Computed values

BaZn(CO$_3$)$_2$ (R$\bar{3}$c) was studied in PBE0, where its calculated bandgap energy equals 6.67 eV. Within DFT-HSE06, K$_2$FeH$_5$ (Cm) is found to have a calculated bandgap energy of 2.79 eV. Within DFT-r2SCAN, ZrPtGe (P$\bar{6}$2m) is found to have a calculated bandgap energy of 0.00 eV. BiOsSe (P2$_1$/c) was studied in DFT-HSE06, where its calculated bandgap energy equals 1.20 eV. CeTiGe (I4/mmm) was studied in DFT-r2SCAN, where its calculated bandgap energy equals 0.00 eV. As measured, CeTiGe (tetragonal, P4/nmm) has a band gap of 0 eV (a metal, no gap). SnP$_6$S (Cm) was studied in optB86b-vdW, where its calculated bandgap energy equals 0.00 eV. Within r2SCAN+U+rVV10, LaMoO$_3$ (Pnma) is found to have a calculated bandgap energy of 2.94 eV. Within DFT-PBEsol, LaCuSnS$_3$ (Cmcm) is found to have a calculated bandgap energy of 0.14 eV. Ga$_4$SiTe$_4$ (I$\bar{4}$) was studied in DFT-HSE06, where its calculated bandgap energy equals 1.80 eV. cubic CsLiMoO$_4$ was studied in DFT-HSE06, where its calculated bandgap energy equals 6.12 eV. In experiments on CsLiMoO4 (F-43m), the optical gap is 4.2 eV (single crystal, optical absorption edge). Within r2SCANh, K$_2$TeO$_3$ (P$\bar{3}$) is found to have a calculated bandgap energy of 4.67 eV. Cs$_2$PaUO$_6$ (Fm$\bar{3}$m) was studied in DFT-HSE06, where its calculated bandgap energy equals 3.79 eV. Within DFT-HSE06, Tl$_3$SbTeSe$_2$ (Cm) is found to have a calculated bandgap energy of 1.05 eV. Na$_2$CaHfF$_8$ (I$\bar{4}$) was studied in DFT-HSE06, where its calculated bandgap energy equals 9.38 eV. Within DFT-r2SCAN, Ta$_5$Ni$_2$Ge$_3$ (C2/m) is found to have a calculated bandgap energy of 0.00 eV. LaAgTi$_2$O$_6$ (R32) was studied in DFT-HSE06, where its calculated bandgap energy equals 3.00 eV.